Computed values

cesium manganese iodide in P6_3/mmc, #194, +3% biaxial strain in (0001), no Poisson relaxation / LDA / maximum spin magnetic moment on a single atom 4.706 μ_B [experiment: unstrained CsMnI3 (P63/mmc): ordered moment 3.7 μB (powder, for Mn, neutron diffraction)]
G-phase Ni16Zr6Ge7 / PBE / maximum spin magnetic moment on a single atom 0.000 μ_B